Simulation summary

Crystal & Symmetry & Case & experiment & Functional & Remark & Result \\
\hline
InScZnO4 & #160 & (0001) biaxial strain, ε_∥ = +2%, ε_⊥ = 0 & - & LDA & - & conduction-band effective mass 0.25 mₑ \\
Mo6SbS8 & #148 & (0001)-plane biaxial strain: +1.5% & - & GFN1-xTB (tight binding) & - & mean atomic volume 19 Å3/atom \\
Sn2Ge4Se3Te3 & #8 & - & - & HSE06@PBE & - & calculated direct band gap 0.442 eV \\
Cu2ClI & R-3m & - & - & PBE & - & calculated E_gap 0.0 eV \\
CrFeNi2 & Pmmm & -0.8% biaxial strain in the (001) plane & - & SevenNet-l3i5 (machine-learned potential) & - & strain energy 1.534 meV atom⁻¹; average of the two in-plane principal stresses (tension taken as positive) -2.777 GPa \\
argutite (GeO2) & - & rutile-type starting structure & static permittivity = 14.5 (single crystal, in the basal plane, infrared reflectance) & PBE & doubtful & static ε_r 15 \\
Al3AsSb2 & #44 & (001) biaxial strain, ε_∥ = -3%, ε_⊥ = 0 & - & PBE & - & calculated E_gap 1.0 eV \\
LaFeSe3 & #221 & - & - & SevenNet-l3i5 (machine-learned potential) & - & lowest optical-branch frequency at the BZ center (negative for an imaginary mode) -104.0 1/cm \\